Simulation summary

| compound | space group | case | theory | volume [Å³ per atom] | observed |
|---|---|---|---|---|---|
| monoclinic Al4PAsSb2 | Cm | - | r²SCAN | 25.4 | - |
| tetragonal SrAlPt2Sn | I-4m2 | - | r²SCAN | 21.6 | - |
| tetragonal Al2Te4Se | I4/m | - | r²SCAN | 31.6 | - |
| orthorhombic HfNb | Cmmm | - | LDA | 18.6 | - |
| full-Heusler Co2FeAl | - | -1.2% axial strain in the [001] direction | r²SCAN | 11.3 | - |
| In4RhCu | I422 | - | MACE-MPA-0 (machine-learned potential) | 19.9 | - |
| trigonal PtNiCuAl3 | P3m1 | +2.4% axial strain in the [1-100] direction | HSE06 | 13.2 | - |
| Sr2AuP | Fm-3m | - | r²SCAN | 26.6 | - |
| orthorhombic InGa2AlAs4 | Amm2 | - | SCAN+rVV10 | 23.9 | - |
| GaBrI2 | C2/m | - | HSE06+D3 | 44.2 | - |
| monoclinic Al3BNP3 | Cm | at p = 4 GPa | optB88-vdW | 15.3 | - |
| hexagonal CsY2TlS4 | P-6m2 | - | B3PW91 | 27.8 | - |
| RbYTe2 | R3m | - | PBEsol | 36.0 | - |
| tetragonal Rb2N3I | P4/mbm | - | r²SCAN | 26.6 | - |
| tetragonal HfPdGe2 | P4/mmm | - | N12 | 16.2 | - |
| monoclinic ZnSnSbP | Cc | - | N12 | 26.2 | - |
| rhombohedral BaCO3 (barium carbonate) | R32 | - | LDA | 15.9 | BaCO3 (Pnma): volume 15.19 Å³/atom (diffraction) |
| monoclinic MgPd2Ag | C2/m | - | SG4 | 15.5 | - |
| tetragonal Pt2MgGa | P4/mmm | - | r²SCAN | 15.1 | - |
| rhombohedral Ti2WB6 | R-3m | - | AM05 | 8.4 | - |
| LiSi2P3 | Imm2 | - | r2SCAN-L | 18.8 | - |
| Zn2Cd2SeS3 | P1 | - | WC | 21.8 | - |
| trigonal RaCd2Sb2 | P-3m1 | - | r2SCAN-L | 34.1 | - |
| tetragonal Mg2Ti2Zr | I4/mmm | - | r²SCAN | 20.4 | - |
| cubic Fr2AgAsCl6 | Fm-3m | (001) plane strained biaxially by +2.4% | r²SCAN | 29.7 | - |
| trigonal BaRhAsO6 | P312 | - | r2SCAN+rVV10 | 14.1 | - |
| Sr3Si5 | P-62m | - | PBEsol | 24.5 | - |
| PtCoO2 | R-3m | - | CHGNet 0.3.0 (machine-learned potential) | 10.7 | - |
| orthorhombic Mg3CdO4 | Cmmm | - | r2SCAN+D3(BJ)-ATM | 10.3 | - |
| Mg2GeO4 | Fd-3m | - | HISS | 9.9 | volume 10.01 Å³/atom (diffraction) |
| cubic CdIrNiPb | F-43m | - | SevenNet-0 (machine-learned potential) | 17.4 | - |
| monoclinic RbAgTl2BrCl3 | Pm | - | PET-OMAD-S (machine-learned potential) | 31.6 | - |